First-principles data

Compound  Space group  System  observed  Theory  Calculated energy band gap [eV]
PbAu2S3  Cc, no. 9  +1% uniaxial deformation along [010], cell otherwise fixed  -  HSE06@PBE  0.81
ZrVP  Pnma  -0.5% biaxial strain in the (100) plane  -  DFT (PBE)  0.00
gamma-GaSe  R3m  -  band gap = 2.0 eV  GW (G0W0 from PBE)  1.74
ordered In0.375Ga0.375Al0.25N  Cm, no. 8  under biaxial strain of -3% in the (100) plane  -  DFT-LDA  0.75